| compound | symmetry | system | theory | remark | optical refractive index | birefringence | experiment |
|---|---|---|---|---|---|---|---|
| terbium manganite | Pnma, No. 62 | - | GGA-PBEsol | of the electrons alone, at long wavelengths | 3.18 | 0.569 | - |
| Li2TiGeO5 | P4/nmm | - | LDA | of the electrons alone, at long wavelengths | 1.96 | 0.0680 | - |
| barium strontium titanium oxide Ba₉SrTi₁₀O₃₀ | P4, No. 75 | - | revPBE | of the electrons alone, at long wavelengths | 2.35 | 0.231 | - |
| brucite Mg(OH)2 | P-3m1 | - | r²SCAN | of the electrons alone, at long wavelengths | 1.58 | 0.00400 | refractive index = 1.566 (brucite, at 589 nm), size of the birefringence = 0.021 (brucite, single crystal, at 589 nm, maximum birefringence) |
| wakefieldite (yttrium orthovanadate) | - | - | r2SCANh | of the electrons alone, at long wavelengths | 1.95 | 0.177 | refractive index = 2.1 (tetragonal, single crystal, average index), size of the birefringence = 0.2225 (single crystal, at 633 nm, 298 K) |
| CsCl-type thallium chloride | - | - | HSE | of the electrons alone, at long wavelengths | 2.15 | 0.000 | refractive index = 2.193 (single crystal) |
| beta-gallium(II) sulfide | - | - | PBE+D3 | of the electrons alone, at long wavelengths | 2.55 | 0.300 | refractive index = 2.715 (at 633 nm) |
| rock-salt rubidium chloride | - | geometry optimized at the r²SCAN+rVV10 level | r2SCAN+rVV10 with independent particles and G0W0's gap, at long wavelengths | - | 1.48 | 0.000 | refractive index = 1.493 (cubic, at 589 nm, 298 K) |
| chalcopyrite copper gallium sulfide | - | - | PBE0 | of the electrons alone, at long wavelengths | 2.50 | 0.00229 | refractive index = 2.67 (chalcopyrite), size of the birefringence = 0.0057 (ne < no) |
| strontium thiogallate | Fddd, No. 70 | - | revPBE | of the electrons alone, at long wavelengths | 2.24 | 0.254 | - |
| aluminum antimonide | F-43m, No. 216 | geometry optimized at the r²SCAN+rVV10 level | GGA-PBEsol | on the structure from r²SCAN+rVV10, of the electrons alone, at long wavelengths | 3.44 | 0.000 | refractive index = 3.4 (approximate) |
| strontium nitrate | Pa-3, No. 205 | - | PBE+D3 | of the electrons alone, at long wavelengths | 1.60 | 0.000 | refractive index = 1.587 (powder, at 589 nm, grain immersion) |
| ZnTe | F-43m | - | HSE06+D3 | of the electrons alone, at long wavelengths | 2.71 | 0.000 | refractive index = 3.01 (cubic, point group -43m, single crystal, at 616 nm) |
| double perovskite strontium yttrium tantalate | - | - | revPBE | of the electrons alone, at long wavelengths | 2.08 | 0.0104 | - |
| cubic barium stannate | Pm-3m, No. 221 | - | PBE+D3 | of the electrons alone, at long wavelengths | 2.24 | 0.000 | refractive index = 2.35 (cubic perovskite, single crystal, at 355 nm) |
| rock-salt thulium monotelluride | Fm-3m, No. 225 | 4f electrons treated as valence | PBEsol+U | of the electrons alone, at long wavelengths | 3.07 | 0.000 | - |
| yttrium indium oxide | P6₃cm, No. 185 | - | GGA-PBEsol | of the electrons alone, at long wavelengths | 2.12 | 0.0377 | - |
| ilmenite-type cobalt titanate | - | r2SCAN+U relaxed structure | r2SCAN+U with independent particles and HSE06's gap, at long wavelengths | - | 2.28 | 0.133 | - |
| GdCOB | Cm, No. 8 | structure relaxed with r2SCAN+D3 | HSE | on the structure from r²SCAN+D3, of the electrons alone, at long wavelengths | 1.71 | 0.0362 | size of the birefringence = 0.035 (single crystal, at 532 nm) |
| beta-lithium gallate | - | - | r2SCAN0 | of the electrons alone, at long wavelengths | 1.70 | 0.0262 | refractive index = 1.7835 (single crystal, at 470 nm, middle principal value) |
| rhombohedral praseodymium aluminate | - | - | r2SCAN+D3 | of the electrons alone, at long wavelengths | 2.07 | 0.0204 | - |
| green phase Er211 | - | - | HSEsol | of the electrons alone, at long wavelengths | 2.06 | 0.0578 | - |
| rock-salt calcium selenide | Fm-3m, No. 225 | - | r²SCAN | of the electrons alone, at long wavelengths | 2.25 | 0.000 | refractive index = 2.274 (B1, at 589 nm) |
| cristobalite-type boron phosphate | I-4, No. 82 | at the r2SCAN geometry | r2SCAN with independent particles and r2SCAN's gap, at 589 nm | - | 1.63 | 0.0137 | refractive index = 1.597 (high-cristobalite type, at 589 nm, mean index), size of the birefringence = 0.0052 (at 1014 nm) |